DFT results

cubic BaTiO₃, (001)-plane biaxial strain: +2.4% by GW (G₀W₀@LDA) => computed smallest direct gap 3.109 eV; vs experimental value: unstrained BaTiO3 (Pm-3m): band gap = 3.41 eV (thermal gap from high-temperature equilibrium conductivity (above 600 C), conductivity minimum vs PO2)
Al₄P₃As in Pm, monoclinic, (100)-plane biaxial strain: -0.75% by HSE06@PBE => computed smallest direct gap 2.128 eV
Mg₂Zn₂S₃Se in P3m1, trigonal, (0001)-plane biaxial strain: +1.6% by GGA-PBE => computed smallest direct gap 1.938 eV
HfZrO4 in I41/amd by DFT-LDA => computed smallest direct gap 3.326 eV
Bi₃SbTe₆, two-dimensional crystal, +1.2% uniaxial strain along the shortest lattice vector by HSE06@PBE => computed smallest direct gap 1.587 eV
delafossite CuInO₂ in R3̄m, rhombohedral by PBE0 => computed smallest direct gap 3.150 eV
TaSbO5 in Cmcm, at 3 GPa by GGA-PBE => computed smallest direct gap 1.415 eV
LiNbO₃ in R3c, rhombohedral, at 12 GPa by r²SCAN => computed smallest direct gap 4.111 eV; vs experimental value: LiNbO3 (R3c) at ambient pressure: smallest direct gap = 3.8 eV (single crystal, optical absorption)
CuPt-ordered Ga₂PAs, in the Al₂PAs lattice by GGA-PBEsol => computed smallest direct gap 0.740 eV; vs experimental value: GaP0.5As0.5 (alloy, F-43m): smallest direct gap = 2.04 eV (polycrystal, 1e+17 carriers per cm³, 300 K, electroreflectance)
Mo₃WS₈, two-dimensional crystal by GFN1-xTB (tight binding) => computed smallest direct gap 1.580 eV
B-Ta₂O₅ in C2/c, monoclinic by DFT-LDA => computed smallest direct gap 3.240 eV; vs experimental value: Ta2O5 (Amm2): band gap = 4.0 eV (powder, diffuse reflectance)
Sr3AsSb in Pm-3m, at 2 GPa by BLYP => computed smallest direct gap 0.250 eV
zinc-blende BP by GW (G₀W₀@PBE) => computed smallest direct gap 4.333 eV; vs experimental value: BP (F-43m): smallest direct gap = 4.25 eV (film, photo- and electroreflectance)
Nb₂O₅ in P2₁/m, monoclinic by PBE+D3(BJ) => computed smallest direct gap 2.863 eV; vs experimental value: Nb2O5 (orthorhombic, Pbam): band gap = 3.5 eV
Tl4Ga4S3Se5 in P3m1 by PBE+D3(BJ) (remark: doubtful: the gap is so narrow that the bands may be crossed or inverted) => computed smallest direct gap 0.082 eV
ScBiSe₂Te in R3m, rhombohedral by HSE => computed smallest direct gap 1.464 eV
WMoSSe₃ in P3m1, trigonal by DFT-LDA => computed smallest direct gap 1.054 eV
Ba2BiNbO6 in Amm2 by r²SCAN => computed smallest direct gap 1.050 eV; vs experimental value: Ba2BiNbO6 (double perovskite, R-3): smallest direct gap = 3.24 eV (film, UV-vis transmission and reflection)
RbCa₄AsO₃ in P6̄m2, hexagonal, +1.6% uniaxial strain parallel to [0001] by r²SCAN => computed smallest direct gap 2.090 eV
LaAlPAs in P3m1 by GW (G₀W₀@PBE) => computed smallest direct gap 1.101 eV
Ba₂HfO₄ in I4/mmm, tetragonal by DFT-LDA => computed smallest direct gap 3.493 eV
NiAs-type MnSe by GGA-PBE (remark: doubtful: the gap is so narrow that the bands may be crossed or inverted) => computed smallest direct gap 0.549 eV; vs experimental value: MnSe (F-43m): band gap = 3.4 eV (film)
AlTaO₄ in Pbcn, orthorhombic by HSE => computed smallest direct gap 4.956 eV
Ba₃Ti₂SnO₉ in Cm, monoclinic, in the Pb₃Ti₂SnO₉ lattice by mBJ => computed smallest direct gap 3.477 eV
SnCdSe₂ in R3m, rhombohedral by HSE => computed smallest direct gap 1.367 eV
YSc₂InN₄ in I4/mmm, tetragonal by r²SCAN => computed smallest direct gap 1.065 eV
stishovite (SiO2) in P42/mnm by GGA-PBE => computed smallest direct gap 5.013 eV; vs experimental value: optical gap = 8.75 eV (single crystal, 290 K, optical absorption threshold)
CaMgZn4As4 in P2/m, -2.4% biaxial strain in the (001) plane by HSE => computed smallest direct gap 1.180 eV
BaMg2Bi2 in P-3m1, -1.5% biaxial strain in the (0001) plane by GGA-PBE => computed smallest direct gap 0.506 eV
rh-In₂O₃, +3% uniaxial strain parallel to [0001] by PBE0@PBE => computed smallest direct gap 3.297 eV; vs experimental value: unstrained In2O3 (cubic, Ia-3): band gap = 2.8 eV (direct)
SiGe in P6̄m2, hexagonal by GW (G₀W₀@PBE) => computed smallest direct gap 1.107 eV
PtSn₂Nb₂S₁₀ in Cm, monoclinic, +4.5% shear, axes [001] and [010] by PBE+D3(BJ) (remark: doubtful: the cells may differ in a second way, such as a distortion that only some of them made, so their differences needn't come from the stated change) => computed smallest direct gap 0.272 eV